Simulation summary

hexagonal Ti3Co3Ge2Si (space group P-6); PBEsol; volume per atom: 13.0 Å³/atom
monoclinic ordered Sc0.5Al0.5N (space group Cm); r2SCAN; volume per atom: 9.9 Å³/atom
tetragonal Ga2PN (space group P-4m2); PBEsol; volume per atom: 15.4 Å³/atom
tetragonal S (space group P4/mmm); PET-OMat-S (machine-learned potential); volume per atom: 17.2 Å³/atom; vs measured: S (Fddd): volume 25.32 Å³/atom (diffraction)